crystal; space group; case; method; result; expt.
CaNbO4; P-1; (110) surface, 11.2 Å film; r²SCAN; "average distance from each atom to its closest neighbor 1.878 angstrom; vertical distance between the film's topmost and bottommost nuclei 9.890 angstrom; shortest interatomic distance 1.437 angstrom"; -
HoRu2Si2; I4/mmm; -; PET-OMat-S (machine-learned potential); average volume per atom 16.6 Å3/atom; volume 16.37 Å³/atom (diffraction)